DFT-PBEsol gives orthorhombic Hf3VO8 in C222 a net moment of 0.1 μB per atom.

rev-vdW-DF2 gives a two-dimensional structure of trigonal BAs in P3m1 (4 layers) (remark: doubtful) a hole mass (harmonic mean over directions) of 0.600 m_e.

PET-OMat-S (machine-learned potential) predicts that Ga3AlN4 in C2/m has a volume of 9 Å³ per atom.

DFT-PBE predicts that In3Ga2PAs4 in R3m has a bulk modulus of 54 GPa.

DFT-PBEsol gives cubic ordered Cs0.75K0.25 in Fm-3m a volume of 97 Å³ per atom.

Stillinger-Weber (force field) gives rhombohedral ordered Cd0.2Zn0.8S in R3m a shear modulus (Hill average) of 29.29 GPa, a Young's modulus (Hill average) of 78.25 GPa, an elastic constant C11 of 121.8 GPa, an elastic constant C12 of 56.11 GPa, an elastic constant C13 of 58.28 GPa and an elastic constant C33 of 126.6 GPa.

SCAN gives the (11-20) face of trigonal MgZnSSe in P3m1 (6.1 Å film) an ionization potential of 6.3 eV.

DFT-r2SCAN predicts that neutral V_N in rocksalt ZrN (32-atom cell, Zr-rich) has a defect formation energy of -0.3 eV.

DFT-PBEsol predicts that the (0001) surface of Li3Ag in P63/mmc (4.6 Å film) has a density of states within about 0.2 eV of the Fermi level of 0.500 states/eV per atom.

PET-OMAD-S+D3(BJ) (machine-learned potential) gives Sn4S6TeSe in Pm a shear modulus (Hill average) of 20.42 GPa, a Young's modulus (Hill average) of 51.88 GPa, a highest zone-centre vibration of the computed cell of 312.8 cm⁻¹, an energy of mixing from Sn2S3Se and Sn2S3Te in the P21/m structure of 3.613 meV/atom and a Poisson's ratio (Hill average) of 0.270.

DFT-PBEsol predicts that the (0001) surface of dhcp Pd in P63/mmc (6.8 Å film) has a surface energy of 1.7 J/m². When Pd (fcc, Fm-3m) is measured, the mean surface energy is 2.1 J/m².

PET-OMat-S (machine-learned potential) gives rhombohedral NaBiSe2 in R3m a volume of 36 Å³ per atom.

DFT-PBEsol predicts that the (001) face of cubic Pt in Fm-3m (15.9 Å film) has a work function of 5.8 eV. As measured, Pt (fcc, Fm-3m) has a work function of 5.65 eV (polycrystal).

DFT-PBEsol predicts that cubic Mn6FeCu in Pm-3 (remark: doubtful) has a density of states within about 0.4 eV of the Fermi level of 1.385 states/eV per atom.

GFN1-xTB (tight binding) gives cubic Si4Ge3C in P-43m a density of states within about 0.4 eV of the Fermi level of 0.168 states/eV per atom, a highest zone-centre vibration of the computed cell of 427.7 cm⁻¹ and an energy of mixing from SiC and SiGe in the F-43m structure of 138.3 meV/atom.

GFN1-xTB (tight binding) gives tetragonal Sn in I4/mmm a volume of 36 Å³ per atom. When Sn (I41/amd) is measured, the volume is 27.05 Å³/atom (diffraction).

PBE+D3(BJ) predicts that Sb_Se (next to 1 Mg and 3 Zn) in trigonal Mg3Zn3TeSe5 in P31m (20% Sb) (remark: doubtful) has a net spin moment of the cell of 0.165 μB and a largest spin moment on one atom of 0.028 μB.

DFT-PBE predicts that Al_B in orthorhombic LiB2C4 in Cmmm (1 in 8) has a lattice constant a of 4.516 Å, a lattice constant b of 7.954 Å, a lattice constant c of 3.874 Å, a mean distance from the doped site to its 3 nearest neighbours of 2.077 Å and a change in volume per atom of 1.865 %.

DFT (LDA) gives the (010) face of orthorhombic ZnSb (11.7 Å film) a surface energy of 0.6 J/m².

PBEsol+D3 gives a two-dimensional structure of monoclinic ZnPS3 in C2/m (2 layers) an electron affinity of 3.9 eV.

DFT (LDA) gives monoclinic Pb2SiGeO6 in Cm (remark: doubtful: the cell and its end members may not have kept one structure) an energy of mixing from PbGeO3 and PbSiO3 in the Cm structure of 59.21 meV/atom.

DFT-PBEsol predicts that orthorhombic ordered Mg0.8Zn0.2O in Immm has a lattice constant a of 2.989 Å, a lattice constant b of 4.221 Å and a lattice constant c of 14.93 Å.

DFT (LDA) predicts that orthorhombic Cr3B4 in Immm has a computed band gap of 0.0 eV. In the lab, Cr3B4 (Immm) shows a band gap of 0 eV (metallic, no gap).

PET-OMAD-S (machine-learned potential) gives cubic Pt2CdGa3 in Pn-3m a bulk modulus of 115 GPa.

DFT-PBE predicts that the (100) surface of Ti5C2N3 in C2/m (13.1 Å film) has a density of states within about 0.2 eV of the Fermi level of 0.456 states/eV per atom.

DFT (LDA) predicts that orthorhombic Sb2Te3 in Immm has a density of states within about 0.2 eV of the Fermi level of 0.618 states/eV per atom.

HSE06+D3(BJ) predicts that the (110) surface of LaSO in Cmce (5.4 Å film) has a computed smallest direct gap of 3.183 eV.

rev-vdW-DF2 predicts that a two-dimensional structure of monoclinic ordered W0.25Mo0.75O3 in Cm (2 layers) has a cleavage energy of 0.3 J/m².

DFT-PBE predicts that the (11-20) face of δ-WN in P-6m2 (10.0 Å film) has a density of states within about 0.2 eV of the Fermi level of 0.465 states/eV per atom.

DFT-HSE06 gives the (100) face of beta-BiF3 (9.8 Å film) an ionization potential of 8.8 eV.

DFT-PBEsol gives orthorhombic Si3GeSn2 in Imm2 a volume of 25 Å³ per atom.

PET-MAD-S 1.6 (machine-learned potential) gives Sb_Ge in monoclinic GeSi6C in Pm (1 in 4) a substitution energy of 0.8 eV.